We ran GW (G0W0 from PBE) on 3C-carborundum [F4̄3m] (+2.4% uniaxial strain along [001]) and found that its calculated E_g^dir is 5.558 eV. In the lab, unstrained SiC (3C, F-43m) shows a smallest direct gap of 6.0 eV (298 K).
When a nanosheet of PtZrTiS₆ (+1.5% biaxial strain in its plane) is calculated with RPBE, the calculated E_g^dir is 1.247 eV.
We ran HSE06@PBE on a nanosheet of BiSb₃Se₃Te₃ and found that its calculated E_g^dir is 1.288 eV.
We ran PBE+D3(BJ) on laffittite (AgHgAsS₃) and found that its calculated E_g^dir is 1.270 eV. When it is measured, the band gap is 1.9 eV (powder).
When rutile zinc(II) fluoride [P4₂/mnm] (+2.4% biaxial strain in the (001) plane) is calculated with r2SCAN meta-GGA, the calculated E_g^dir is 4.546 eV. Measurements on unstrained ZnF2 (P42/mnm) find a band gap of 7.0 eV.
We ran HSE06@PBE on Pb₃HfZr₂O₉ [Cmmm] and found that its calculated E_g^dir is 3.511 eV.
When LaSc₂SbO₆ [R32] is calculated with HSE06 hybrid DFT, the calculated E_g^dir is 1.952 eV.
We ran HSE06@PBE on antimony sulphoiodide [P2₁/m] (-1.5% uniaxial strain along [100], other dimensions held) and found that its calculated E_g^dir is 2.065 eV. As measured, unstrained SbSI (phase not stated) has a smallest direct gap of 2.03 eV (thermoabsorption).
When ordered Si₀.₅Ge₀.₅ [Cm] (+2% biaxial strain in the (001) plane) is calculated with HSE06 hybrid DFT, the calculated E_g^dir is 1.014 eV.
When ordered Si₀.₂₅Ge₀.₇₅O₂ [Immm] (-1.5% biaxial strain in the (001) plane) is calculated with HSE06@PBE, the calculated E_g^dir is 4.611 eV.
When a nanosheet of ordered Hf₀.₅Zr₀.₅PI₀.₅Cl₀.₅ is calculated with r2SCAN meta-GGA, the calculated E_g^dir is 1.461 eV.
When rhombohedral tetraaluminium tricarbide (+2.4% uniaxial strain along [1-100]) is calculated with DFT (PBE), the calculated E_g^dir is 1.872 eV.
We ran HSE06@PBE on CsRbPtI₆ [F4̄3m] (-0.8% biaxial strain in the (111) plane) and found that its calculated E_g^dir is 1.194 eV.
We ran DFT-LDA on W4SSe7 [Pm] (+1% biaxial strain in the (001) plane, other dimensions held) and found that its calculated E_g^dir is 1.220 eV.
We ran HSE06 hybrid DFT on La₂ScAlO₆ [I4/m] (+2% biaxial strain in the (001) plane) and found that its calculated E_g^dir is 5.155 eV.
We ran GW (G0W0 from PBE) on ordered AlSe₀.₇₅S₀.₂₅ [P3m1] (+1.5% biaxial strain in the (0001) plane) and found that its calculated E_g^dir is 2.979 eV.
We ran r2SCAN meta-GGA on ordered In₀.₈Al₀.₂As₀.₆Sb₀.₄ [Cm] (remark: doubtful: the gap is so narrow that the bands may be crossed or inverted) and found that its calculated E_g^dir is 0.088 eV.
When ScGa₂AlO₆ [Cm] is calculated with GW (G0W0 from PBE), the calculated E_g^dir is 4.580 eV.
We ran optB88-vdW on Y3Sc2In3N8 [Pm] and found that its calculated E_g^dir is 1.352 eV.
We ran AM05 on ordered Mg₀.₆Zn₀.₄O [R3̄m] (+1.12% shear strain between [1-100] and [11-20]) and found that its calculated E_g^dir is 2.393 eV.
When Zr3Se2S4 [P-1] is calculated with HSE06@PBE, the calculated E_g^dir is 2.145 eV.
We ran PBE+D3(BJ) on InGa₅N₆ [R3] (+1.6% biaxial strain in the (11-20) plane, other dimensions held) and found that its calculated E_g^dir is 1.033 eV.
We ran r²SCAN+rVV10 on quartz (silicon(IV) oxide) [P3₁21] (-0.5% biaxial strain in the (0001) plane) and found that its calculated E_g^dir is 6.439 eV. Experiment gives unstrained SiO2 (P42/mnm) an optical gap of 8.75 eV (single crystal, 290 K, optical absorption threshold).
When a nanosheet of ordered AlSe₀.₅S₀.₅ is calculated with r2SCAN meta-GGA, the calculated E_g^dir is 3.029 eV.
We ran GFN1-xTB (tight binding) on ordered W₀.₅Mo₀.₅S₁.₅Se₀.₅ [P3m1] (at 2 GPa) and found that its calculated E_g^dir is 1.697 eV.
We ran GW (G0W0 from PBEsol) on rock-salt lead monotelluride [Fm3̄m] and found that its calculated E_g^dir is 0.940 eV. As measured, it has a smallest direct gap of 0.32 eV (rocksalt, 300 K, direct).
We ran HSE06@PBE on CaZnPI [R3m] and found that its calculated E_g^dir is 2.538 eV.
We ran B3LYP on ordered Hf₀.₂₅Zr₀.₂₅Ti₀.₅O₂ [C222] (+0.75% biaxial strain in the (001) plane) and found that its calculated E_g^dir is 4.056 eV.
We ran DFT (PBE) on ordered Ta₁.₅Nb₀.₅O₅ [Amm2] (+0.5% uniaxial strain along [100]) and found that its calculated E_g^dir is 2.773 eV.
We ran HSE06@PBE on B₃N₂P [Imm2] (+1.5% shear strain between [001] and [100]) and found that its calculated E_g^dir is 1.663 eV.
When TiSn₂S₄Se₂ [P3m1] is calculated with DFT-LDA (remark: doubtful: the gap is so narrow that the bands may be crossed or inverted), the calculated E_g^dir is 0.231 eV.
We ran r²SCANh on Ba₂TiSnO₆ [P4/mmm] and found that its calculated E_g^dir is 3.283 eV.